Task: estimate the GGA-PBE result for a (0001)-oriented surface of α-titanium (P63/mmc, hexagonal) (film thickness 13.9 Å).
Answer: work function Φ 4.39 eV
Experiment gives it a work function of 4.45 eV ((0001) face).

Task: estimate the GGA-PBE result for the (001) surface of rock-salt HfN (Fm-3m) (4.5 Å film).
Answer: work function Φ 2.55 eV
Experimentally, HfN (Fm-3m) has a work function of 3.7 eV.

Q: What does GGA-PBEsol give for the (100) surface of marcasite-type FeSe2 (Pnnm) (7.1 Å film) (remark: doubtful)?
A: The work function Φ is 5.09 eV.

Q: What does GGA-PBEsol give for a (010)-oriented surface of ordered Hf0.5Ti0.5Si2 (Amm2, orthorhombic) (film thickness 3.6 Å)?
A: The work function Φ is 4.63 eV.

Task: estimate the GGA-PBE result for a (110)-oriented surface of NbNiSi (F-43m, cubic) (film thickness 10.0 Å).
Answer: work function Φ 4.53 eV

Q: What does DFT-LDA give for a (010)-oriented surface of ordered Zr0.5Ti0.5N (C2/m, monoclinic) (film thickness 14.0 Å)?
A: The work function Φ is 3.19 eV.

Task: estimate the GGA-PBE result for a (111) surface slab of FeNi3 (thickness ~8 Å, Co replacing the outermost Ni atoms).
Answer: work function Φ 5.06 eV

Q: What does r2SCAN+rVV10 give for a (110)-oriented surface of ordered Mg0.8Cd0.2Ag (P4/mmm, tetragonal) (film thickness 7.1 Å)?
A: The work function Φ is 4.16 eV.